Simulation summary

PBEsol gives Pb4As2ClBr (P2/m) a volume of 29.0 Å³/atom. r2SCAN predicts that Ca2BiSb2 (Immm) has a volume of 30.5 Å³/atom. r2SCAN predicts that Ba2Cu3 (R-3m) has a volume of 28.7 Å³/atom. r2SCAN predicts that Cd2Hg2Se3Te (R3m) has a volume of 30.7 Å³/atom. PBEsol predicts that Ca4NPTe (Cmcm) has a volume of 23.5 Å³/atom. MACE-MPA-0 (machine-learned potential) predicts that sodium tetrahydridogallate (F-43m) has a volume of 14.5 Å³/atom. As measured, NaGaH4 (Cmcm) has a volume of 13.32 Å³/atom (diffraction). PET-MAD-S 1.6 (machine-learned potential) gives Hg4S2SeTe (I-4) a volume of 29.2 Å³/atom. r2SCAN predicts that Ag2InBO4 (I-4) has a volume of 12.4 Å³/atom. PET-OMat-S+D3(BJ) (machine-learned potential) gives MgCd3HgSe5 (R3m) a volume of 28.3 Å³/atom. PET-OMat-S (machine-learned potential) predicts that InGa5PSb5 (Pmm2) has a volume of 29.4 Å³/atom. SevenNet-l3i5 (machine-learned potential) gives α-lithium metagallate (R-3m) a volume of 9.2 Å³/atom. In the lab, LiGaO2 (Pna21) shows a volume of 10.75 Å³/atom (diffraction). HSE06+D3 predicts that GaSF (R3m) (at 4 GPa) has a volume of 17.6 Å³/atom.